Within HSE06, a (100)-oriented surface of orthorhombic GeSc2SeTe3 [Imm2] (film thickness 14.5 Å) is found to have an ionization potential of 5.04 eV.

Within PBE+D3(BJ), a 2D sheet of monoclinic HfSnSe4 [P2/m] (2 layers thick) is found to have a mean distance to the nearest neighbour of 2.686 Å, a height between the outermost atoms of 9.325 Å and a mean spacing of the layers of 6.128 Å.

Within PBE, a (010)-oriented surface of orthorhombic titanium orthosilicate [Cmmm] (film thickness 6.4 Å) is found to have a theoretical smallest direct gap of 1.456 eV.

Within SevenNet-0+D3(BJ) (machine-learned potential), a 2D sheet of orthorhombic antimony selenide [Pnma] (1L) is found to have a cleavage energy of 0.53 J/m2.

rhombohedral ordered Sc0.5Ga0.5N [R-3m] was studied in r2SCAN, where its formation energy equals -1.15 eV/atom.

tetragonal ordered PbSnSe1.5S0.5 [I4/mmm] was studied in r2SCAN (remark: doubtful: the cell's symmetry or starting geometry may have kept it from a lower structure), where its highest zone-centre vibration of the computed cell equals 142.6 cm⁻¹.

Within r2SCAN, a (10-10)-oriented surface of 4H-zinc selenide (film thickness 3.5 Å) is found to have a mean distance to the nearest neighbour of 2.367 Å, a distance between the film's outermost nuclei of 2.204 Å and a shortest distance between two atoms of 2.366 Å.

cubic cesium iodide [Fm-3m] was studied in r2SCAN, where its theoretical widest gap near the Fermi level equals 4.583 eV and its theoretical gap between filled and empty levels equals 4.583 eV. When CsI (Pm-3m) is measured, the band gap is 6.2 eV.

Within PBE, a neutral aluminum vacancy defect in rhombohedral scandium aluminate [R3c] (40-atom host supercell) is found to have a theoretical widest gap near the Fermi level of 4.270 eV and a theoretical gap between filled and empty levels of 0.100 eV.

Within PBE0, triclinic AlIn5WO12 [P1] is found to have a theoretical band gap of 4.64 eV.

Within r2SCAN, a neutral rhodium vacancy defect in hexagonal LaLuRh6B4 [P6/mmm] (36-atom host supercell) is found to have a mean outward shift of the defect site's first shell of neighbours of 0.006 Å and a largest shift of a host atom of 0.143 Å.

A 2D sheet of tetragonal cadmium chloride [P-4m2] (2 layers thick) was studied in LDA, where its hole mass (harmonic mean over directions) equals 1.121 m_e.

monoclinic ordered Ga0.2Al0.2In0.6Sb [Cm] was studied in PBE+D4, where its volume equals 32.6 Å³/atom.

Within r²SCAN+rVV10, a (11-20)-oriented surface of trigonal ordered Ga0.5Al0.5Sb [P3m1] (film thickness 8.8 Å) is found to have a theoretical smallest direct gap of 1.547 eV.

cubic mercury telluride [F-43m] was studied in HSEsol, where its theoretical band gap equals 0.00 eV. Experiment gives it a band gap of 0.0 eV (zincblende, 298 K, zero-gap, direct).

Within PBEsol, a (11-20)-oriented surface of hexagonal titanium dioxide [P6222] (film thickness 9.5 Å) is found to have an ionization potential of 7.26 eV. Measurements on TiO2 (anatase, I41/amd) find an ionisation energy of 7.3 eV (valence band maximum relative to vacuum).

A 2D sheet of monoclinic Cd2ZnCl6 [C2/m] (1L) was studied in HSE06@PBE, where its theoretical smallest direct gap equals 5.393 eV.

monoclinic ordered Zr0.5Ti0.5S2 [P21/m] was studied in PET-OMAD-S (machine-learned potential), where its formation energy equals -1.43 eV/atom.

K5SrCaP3 [I-4m2] was studied in r2SCAN, where its volume equals 32.4 Å³/atom.

Within PBEsol+SOC, monoclinic Ti2WSi5Ge [C2] is found to have a density of states within about 0.4 eV of the Fermi level of 0.308 states/eV per atom.

A neutral nitrogen vacancy defect (next to 6 Zr) in trigonal HfZr2N3 [P-3m1] (24-atom supercell, referenced to the pure elements) was studied in PBE, where its formation energy equals 3.15 eV.

Within optB86b-vdW, trigonal TiNbAlC [P-3m1] is found to have a density of states within about 0.4 eV of the Fermi level of 0.359 states/eV per atom.

Within LDA, a phosphorus-for-selenium substitution in hexagonal tantalum diselenide [P63/mmc] (on 1 of 16 sublattice sites) is found to have a density of states within about 0.4 eV of the Fermi level of 0.660 states/eV per atom.

A 2D sheet of triclinic HgSbS3 [P-1] (1L) was studied in HSE06@PBE, where its electron affinity equals 4.67 eV.

Within PBEsol, a neutral N vacancy (next to 2 Ge and 1 Si) in Ge3Si3N8 [R3] (28-atom cell) (remark: doubtful: the moment doesn't fit the electron count, so bands are partly filled on this k-mesh) is found to have a net spin moment of the cell of 0.850 μB and a largest spin moment on one atom of 0.152 μB.

Within SevenNet-0+D3(BJ) (machine-learned potential), monoclinic ordered Sr0.6Ca0.4O [C2/m] is found to have a bulk modulus of 89 GPa.

Within LDA, a 2D sheet of beta-indium monoselenide (2 layers thick) is found to have an electron affinity of 4.70 eV. As measured, InSe (layered, R3m) has an electron affinity of 4.45 eV (few layers).

Within MACE-MPA-0 (machine-learned potential), monoclinic YScTa2O8 [C2] is found to have a volume of 12.0 Å³/atom.

A (100)-oriented surface of monoclinic Ni5Ag2 [C2/m] (film thickness 10.2 Å) was studied in EAM (force field), where its surface energy equals 1.53 J/m2.

A sheet of AlNbN2Br2 [Pm] (2 layers) was studied in PBE+D3(BJ), where its mean distance to the nearest neighbour equals 2.190 Å, its height between the outermost atoms equals 8.295 Å and its mean spacing of the layers equals 5.654 Å.

A (100)-oriented surface of orthorhombic sodium bismuth sulfide [Fdd2] (film thickness 10.2 Å) was studied in HSE06@PBE, where its theoretical band gap equals 1.51 eV. Experiment gives NaBiS2 (alloy, Fm-3m) a band gap of 1.4 eV (nanostructure, optical absorption).

tetrataenite (NiFe) was studied in vdW-DF2, where its magnetic moment equals 1.63 μB/atom. When Fe0.5Ni0.5 (alloy, Fm-3m) is measured, the saturation moment per atom is 1.69 μB (experimental value quoted from Swartzendruber et al.).